{"formula": "orthorhombic Mg5Ag", "sg": "Amm2, no. 38", "xc": "r2SCAN meta-GGA", "resistivity at 300 K of a square wire 8 nm wide in r2SCAN, with any correction for spin-orbit coupling [μΩ cm]": 18.4, "Drude lifetime of the electrons at 300 K in r2SCAN, with any correction for spin-orbit coupling [fs]": 22.9, "phonon-limited resistivity at 77 K by Ziman's formula in r2SCAN, with any correction for spin-orbit coupling [μΩ cm]": 0.78, "plasma energy in r2SCAN, with any correction for spin-orbit coupling [eV]": 6.32, "rise of the phonon-limited resistivity with temperature at 300 K in r2SCAN, with any correction for spin-orbit coupling [% per K]": 0.371, "ratio of the highest to the lowest resistivity by direction": 1.20}
{"formula": "Na10SrSn12", "sg": "I-43m", "xc": "r2SCAN+rVV10", "density [g/cm³]": 4.13, "energy above competing phases [meV/atom]": -6, "cohesive energy [eV/atom]": 2.71}
{"formula": "trigonal SrCrReO6", "sg": "P312, no. 149", "xc": "r2SCAN meta-GGA", "shear modulus [GPa]": 45, "Young's modulus [GPa]": 118}
{"formula": "orthorhombic Sr2LaSi4(0 0 1)", "sg": "Immm, no. 71", "xc": "r2SCAN meta-GGA", "work function [eV]": 1.98}
{"formula": "monoclinic Li2SnSe3", "sg": "Cc, no. 9", "xc": "DD-RSH-CAM with spin-orbit coupling", "calculated excess of the least direct gap over the band gap by DD-RSH-CAM [eV]": 0.00}
{"formula": "orthorhombic Ti3SiN", "sg": "Cmcm, no. 63", "xc": "r2SCAN meta-GGA", "root-mean-square Fermi velocity [10⁵ m/s]": 3.53, "plasma frequency along a [eV]": 4.75, "plasma frequency along b [eV]": 2.16, "plasma frequency along c [eV]": 2.79}
{"formula": "orthorhombic Ta4SnC2", "sg": "Cmcm, no. 63", "xc": "the bands' velocities (r2SCAN, with PBEsol's spin-orbit correction)", "plasma energy in r2SCAN, with any correction for spin-orbit coupling [eV]": 2.74}
{"formula": "Lu2Ru2O7", "sg": "Fd-3m", "case": "gap: own, wavelength: 248, period: 100, width: 30, height: 150", "xc": "r2SCAN, with independent particles", "film's refractive index n at 248 nm": 2.39, "film's extinction coefficient k at 248 nm": 0.83}
{"formula": "tetragonal HgGa2GeAs4", "sg": "I-42m, no. 121", "xc": "r2SCAN+rVV10", "energy of formation [eV per atom]": -0.20}
{"formula": "monoclinic Ba2Ge3O8", "sg": "C2/m, no. 12", "xc": "r2SCANh", "calculated band gap [eV]": 4.13}
{"formula": "triclinic CaZrGeO5", "sg": "P-1, no. 2", "xc": "r2SCAN meta-GGA", "net moment [μB per atom]": 0.00}
{"formula": "tetragonal Rb2NaMnF6", "sg": "I4/mmm, no. 139", "xc": "HSE06 hybrid DFT", "free path beyond which half of the heat is carried at 300 K by the Boltzmann equation in HSE06 [nm]": 9.9, "share of the heat-carrying phonons' scattering that is by four-phonon collisions at 300 K by the Boltzmann equation in HSE06 [%]": 25.0}
{"formula": "Al6C3N2", "sg": "R-3m", "xc": "r2SCAN meta-GGA", "remark": "without scattering by electrons", "lattice thermal conductivity along a at 300 K by the Boltzmann equation in r2SCAN [W/(m K)]": 44.96, "lattice thermal conductivity along b at 300 K by the Boltzmann equation in r2SCAN [W/(m K)]": 44.96, "lattice thermal conductivity along c at 300 K by the Boltzmann equation in r2SCAN [W/(m K)]": 27.34, "mean lattice thermal conductivity with one isotope of each element at 300 K by the Boltzmann equation in r2SCAN [W/(m K)]": 39.13, "lattice thermal conductivity in its best direction at 300 K by the Boltzmann equation in r2SCAN [W/(m K)]": 44.96}
{"formula": "orthorhombic Sr2Ga2S5", "sg": "Pbca, no. 61", "xc": "r2SCAN meta-GGA", "bulk modulus [GPa]": 44}
{"formula": "orthorhombic Zr3Ag4Zn2", "sg": "Cccm, no. 66", "xc": "r2SCAN+rVV10", "net moment [μB per atom]": 0.00}
{"formula": "monoclinic Ba4GaI3", "sg": "P2/c, no. 13", "xc": "r2SCAN+rVV10", "net moment [μB per atom]": 0.03}
{"formula": "rhombohedral FeIn(BO3)2", "sg": "R-3, no. 148", "xc": "r2SCAN+U", "shear modulus [GPa]": 88, "Young's modulus [GPa]": 229}
{"formula": "triclinic tin(II) thiocyanate", "sg": "P-1, no. 2", "xc": "HSE06 with spin-orbit coupling where it matters, at 300 K", "density-of-states mass of the holes in HSE06 [mₑ]": 2.51, "density-of-states mass of the electrons in HSE06 [mₑ]": 1.79}
{"formula": "Cu2GeS3", "sg": "Cmc21", "case": "start: HSE06", "xc": "G0W0 from HSE06", "least direct gap by G0W0 from HSE06 [eV]": 1.46, "excess of the least direct gap over the band gap by G0W0 from HSE06 [eV]": 0.00, "experiment": "Cu2GeS3 (Cc): band gap = 1.59 eV (exciton photoluminescence)"}
{"formula": "L12 Mg3In(1 1 1)", "xc": "r2SCAN meta-GGA", "surface energy [J/m²]": 0.55}
{"formula": "orthorhombic K2AgTaTe4", "sg": "Fddd, no. 70", "xc": "Boltzmann equation in r2SCAN+rVV10", "mean width of the phonons, as a share of their frequency, at 300 K by the Boltzmann equation in r2SCAN [%]": 11.93}
{"formula": "MgZn7O8", "sg": "P3m1", "xc": "r2SCAN+rVV10", "bulk modulus [GPa]": 150}
{"formula": "tetragonal Ba4SnSb", "sg": "I4mm, no. 107", "xc": "r2SCAN+rVV10", "remark": "the magnetic order is undecided", "largest atomic moment [μB]": 0.09, "magnetisation [T]": 0.03, "size of the spin polarisation at Fermi level [%]": 10}
{"formula": "Nb8Ru", "sg": "Fmmm", "xc": "r2SCAN+rVV10", "ratio of the second-greatest to the greatest of the three principal plasma energies": 0.99, "share of sunlight that a flat surface absorbs [%]": 30, "transmittance of daylight through a film 10 nm thick [%]": 14, "plasmonic quality −ε1/ε2 at 633 nm": 0.17, "reflectance at 633 nm [%]": 64, "contrast of the reflectance between polarisations at 633 nm [points]": 3}